Computed values

According to DFT (LDA), CdGeN2 (P-6m2, #187) has a volume of 15.2 Å³ per atom.
At the PBE+D3(BJ) level, In2GaSb3 (P3m1, #156) shows a calculated band gap of 0.00 eV.
At the DFT-PBE level, CaLi2Si2 (I4/mmm, #139) (under 6 GPa) shows a volume of 17.4 Å³ per atom.
At the DFT-PBEsol level, a freestanding sheet of MnBr2 shows an ionization potential of 5.76 eV.
According to DFT-PBEsol, CuPt-ordered GaP0.5As0.5 has a volume of 21.3 Å³ per atom.
At the GFN1-xTB (tight binding) level, willemite-II Si3N4 (I-43d, #220) (uniaxial [111] strain of +1.2%) shows a mean electron effective mass of 0.77 electron masses. As measured, Si3N4 (amorphous) has an electron mass of 0.5 m_e (film, approximate value).
According to DFT-r2SCAN, a freestanding sheet of GeAsSe has an electron affinity of 3.71 eV.
At the revPBE level, TiCl2 (Fm-3m) (remark: doubtful: it includes the strain energy of another functional's geometry) shows a formation energy of -1.08 eV per atom. When TiCl2 (P-3m1) is measured, the formation enthalpy is -123 kcal/mol (298 K).
According to SevenNet-l3i5 (machine-learned potential), Sn2Zn3O5 (Imm2, #44) has a volume of 15.0 Å³ per atom.
At the PET-MAD-S 1.6 (machine-learned potential) level, Zn2GeSiN4 (Pc, #7) shows a lowest optical phonon at the zone centre (negative if imaginary) of 137.2 cm⁻¹.
According to revPBE+D3(BJ)-ATM, Ta3VO10 (Pm, #6) (under 5 GPa) has a volume of 13.2 Å³ per atom.
At the SevenNet-l3i5 (machine-learned potential) level, CSi11 (P3m1, #156) shows a formation energy of 0.14 eV per atom.
At the PBE+U level, CsFeW2O8 (P-3c1, #165) shows a largest spin moment on one atom of 4.380 μB.
According to MACE-MPA-0 (machine-learned potential), BiAs3Se2Te4 (Imm2, #44) (remark: without LO-TO splitting) has a highest zone-center phonon frequency of 156 cm⁻¹.
At the MACE-MPA-0 (machine-learned potential) level, Sc2HgSe2Te2 (R3m) (remark: doubtful: it includes the strain energy of another functional's geometry) shows a formation energy of -0.85 eV per atom.
According to optB88-vdW, TiWC (P3m1, #156) has a density of states within about 0.2 eV of the Fermi level of 0.351 states/eV per atom and a mean Fermi velocity of 2.179 10⁵ m/s.
According to PET-OMat-S (machine-learned potential), Pt6ZnSn (P4/mmm) (+2.4% uniaxial strain along [001]) has a volume of 16.0 Å³ per atom.
According to DFT-PBE, RuCoNi2Si8 (P4mm, #99) (biaxially strained by +1% in the (001) plane, cell otherwise fixed) has a density of states within about 0.4 eV of the Fermi level of 0.308 states/eV per atom, an energy relative to the unstrained cell of 2.736 meV/atom and a mean in-plane stress, positive in tension of 3.070 GPa.
According to MS2, Sn3SeTe2 (P-3m1, #164) has a volume of 29.4 Å³ per atom.
According to revPBE+D3(BJ), CaC2-type LaC2 has a density of states within about 0.2 eV of the Fermi level of 0.346 states/eV per atom and a mean Fermi velocity of 7.152 10⁵ m/s.
At the DFT-PBEsol level, Nb3VSe6 (P6322) (+1.5% uniaxial strain along [1-100]) shows a volume of 19.5 Å³ per atom.
According to DFT-PBEsol, HfSi3O8 (C2, #5) has a volume of 18.0 Å³ per atom.
At the PET-OMat-S (machine-learned potential) level, Cd5S2Se2Te (R3m, #160) (remark: without LO-TO splitting) shows a highest zone-center phonon frequency of 268 cm⁻¹.
At the DFT-r2SCAN level, Pb3ZrTi2O9 (Pmm2) (remark: doubtful) shows a hole mass (harmonic mean over directions) of 0.546 m_e.
According to PET-OMat-S (machine-learned potential), La2NAs (P3m1, #156) (remark: without LO-TO splitting) has a highest zone-center phonon frequency of 409 cm⁻¹.
At the DFT-HSE06 level, Ba2TiSnO6 (Amm2, #38) (uniaxially strained by +2.4% along [100], zero transverse strain) shows a calculated band gap of 3.48 eV.
At the WC level, ordered TlCl0.5Br0.5 (P4/mmm, #123) shows a formation energy of -1.05 eV per atom.
At the r²SCAN+rVV10 level, InTaAs2Cl2 (Pm, #6) ((001) in-plane biaxial strain of +1.6%) shows a calculated band gap of 0.00 eV.
According to PET-MAD-S 1.6 (machine-learned potential), rutile MgF2 (under 2.5 GPa) has a volume of 10.6 Å³ per atom. Measurements on MgF2 (P42/mnm) at ambient pressure find a volume of 10.87 Å³/atom (diffraction).
At the DFT-r2SCAN level, V7MnO12 (R-3, #148) shows a largest spin moment on one atom of 4.610 μB.
According to r²SCAN+rVV10, AlOCl (Pmmn, #59) (uniaxial [100] strain of +2%) (remark: without LO-TO splitting) has a highest zone-center phonon frequency of 835 cm⁻¹.
At the DFT-PBEsol level, ZrSi5N8 (R-3m, #166) shows a hole mass (harmonic mean over directions) of 0.634 m_e, a shear modulus (Hill average) of 181.9 GPa, a Young's modulus (Hill average) of 442.6 GPa, an elastic constant C11 of 540.6 GPa and an elastic constant C12 of 141.4 GPa.